DFT results

* Y6As2Sb3Bi (space group C2/m), -1.5% biaxial strain in the (001) plane: PET-OMAD-S (machine-learned potential) ΔE vs. the undeformed cell 4.377 meV/atom, average in-plane stress (σxx + σyy)/2 (tensile > 0) -1.780 GPa
* SnPbGe₄Si₁₀ (space group Amm2, #38), +0.75% biaxial strain in the (010) plane: r2SCANh calculated energy gap 0.98 eV
* MgCdSi2As4 (space group I-4): r2SCAN compression modulus 68 GPa
* MgHgPb₂As₄ (space group I-4, #82): MACE-MPA-0 (machine-learned potential) lowest optical phonon frequency at Γ (imaginary shown as negative) 24.34 cm⁻¹
* VW2 (space group P21/m): r2SCAN formation energy per atom -0.07 eV/atom
* Re₂IrNi₃Ga₂ (space group P-4m2, #115): PBEsol elastic stiffness coefficient c33 333.2 GPa, elastic stiffness coefficient c44 100.1 GPa, Poisson's ratio (Voigt–Reuss–Hill average) 0.379
* Fe₆CdSi (space group R-3m, #166), no spin: rVV10 D(E) averaged from about 0.2 eV below to about 0.2 eV above EF 1.937 states/eV per atom
* Si₂CN₄ (space group Aea2, #41): WC calculated energy gap 4.25 eV
* CaZn₇O₁₂ (space group Im-3, #204): optPBE-vdW D(E) averaged from about 0.4 eV below to about 0.4 eV above EF 0.961 states/eV per atom
* C₆H₁₁F₆N₂P (space group P2₁/c, #14), at 2 GPa: rVV10 (remark: doubtful: two programs disagree under rVV10) hole eff. mass (directional harmonic avg.) 6.345 m0
* RbMgBiCl₆ (space group P312, #149), at 3 GPa: N12 optical transition energy (median) 8.608 eV
* V3Cr3Ge2 (space group Pmm2), +3% shear strain between [010] and [001]: PET-OMat-S (machine-learned potential) ΔE vs. the undeformed cell 3.860 meV/atom, shearing stress (τ) 3.200 GPa
* Sc2Si3 (space group Immm): PET-MAD-S 1.6 (machine-learned potential) V/N 17.1 A^3/atom
* Zn2SnPbW2O12 (space group P-3): PET-MAD-S 1.6 (machine-learned potential) shear modulus (VRH average) 64.07 GPa, Hill Young's modulus EH 172.6 GPa, elastic stiffness coefficient c11 300.4 GPa, elastic stiffness coefficient c12 165.9 GPa, elastic stiffness coefficient c13 134.8 GPa, elastic stiffness coefficient c33 238.0 GPa
* Ga3Al2P4Sb (space group Imm2): PBEsol lowest optical phonon frequency at Γ (imaginary shown as negative) 51.38 cm⁻¹
* SrPbMo₂O₈ (space group I-4, #82): GLLB-SC calculated minimum vertical band gap 5.116 eV
* HfTa₂Rh₃Zn₆ (space group Cmm2, #35): PET-OMat-S (machine-learned potential) V/N 15.6 A^3/atom
* Zr₁₂ScAl₅N₆ (space group P-62m, #189): PET-OMat-S (machine-learned potential) shear modulus (VRH average) 75.51 GPa, Hill Young's modulus EH 187.6 GPa, elastic stiffness coefficient c11 230.4 GPa, elastic stiffness coefficient c12 77.90 GPa, elastic stiffness coefficient c13 70.93 GPa, elastic stiffness coefficient c33 195.9 GPa
* MnCo4Al5 (space group P4/mmm): PET-OMat-S (machine-learned potential) shear modulus (VRH average) 94.93 GPa, Hill Young's modulus EH 238.8 GPa, elastic stiffness coefficient c11 271.6 GPa, elastic stiffness coefficient c12 115.0 GPa, elastic stiffness coefficient c13 130.8 GPa, elastic stiffness coefficient c33 196.8 GPa
* Hf₃Zr₂VN₆ (space group P3m1, #156): r2SCAN unit-cell parameter a 3.105 Å, lattice parameter c 16.22 Å, calculated density 10.46 g cm⁻³, avg. NN distance rNN 2.233 Å, minimum first-shell distance around Hf 2.243 Å, d_max from Hf to its first coordination shell 2.267 Å
* MgGaBSe₂STe (space group P1, #1): SG4 electron effective mass m* 0.22 m0
* Ca2CrN3 (space group P-1): LDA V/N 13.0 A^3/atom [expt.: volume 13.78 Å³/atom (173 K, diffraction)]
* Ta₄IrCu₃ (space group Pmmm, #47), +0.75% uniaxial strain along [010]: HISS+SOC D(E) averaged from about 0.2 eV below to about 0.2 eV above EF 0.606 states/eV per atom, ΔE vs. the undeformed cell 0.304 meV/atom, uniaxial stress (+ tensile, − compressive) 0.628 GPa
* TiSn₃S₇Se (space group R3m, #160), -1% uniaxial strain along [0001]: HSE06 unit-cell parameter a 7.454 Å, lattice parameter c 17.24 Å, calculated density 4.248 g cm⁻³, avg. NN distance rNN 2.506 Å, minimum first-shell distance around Sn 2.562 Å, d_max from Sn to its first coordination shell 2.671 Å
* C₁₈H₁₀Cl₂P₂ (space group P2₁/c, #14): DD-r2SCANH calculated minimum vertical band gap 4.482 eV
* Co3PdNi2 (space group Amm2): HSE06 (remark: doubtful: it includes the strain energy of another functional's geometry) formation energy per atom -0.07 eV/atom
* Ba₂AuO₂Br (space group R-3m, #166): vdW-DF (remark: doubtful: it includes the strain energy of another functional's geometry) formation energy per atom -2.32 eV/atom
* Y3FeMg5 (space group P-62m), on the lattice of Y3FeIn5: PBEsol D(E) averaged from about 0.2 eV below to about 0.2 eV above EF 1.245 states/eV per atom, spin polarization near EF -16.02 %, maximum spin magnetic moment on a single atom 2.110 μ_B, magneto-crystalline anisotropy energy per atom (positive values indicate an easy axis) 0.044 meV/atom, MAE density (easy axis if positive) 0.310 MJ/m³, mL (most magnetic element) 0.130 μ_B
* BaCaAg₂As₂ (space group P-3m1, #164), +1.5% uniaxial strain along [11-20], other dimensions held: r2SCAN0 calculated energy gap 1.33 eV
* antifluorite magnesium methanide: vdW-DF-cx V/N 13.9 A^3/atom
* ZrTiO₄ (zirconium titanate) (space group P-42₁m, #113), +2% uniaxial strain along [001]: r2SCAN+rVV10 calculated minimum vertical band gap 2.755 eV [expt.: unstrained ZrTiO4 (alloy, Pbcn): band gap 3.65 eV (diffuse reflectance at room temperature)]
* ZnHg₂S₂Se (space group C2, #5): r2SCAN0 (remark: doubtful: it relaxed to a cell whose proportions differ from the given one's by over 8%) calculated minimum vertical band gap 2.948 eV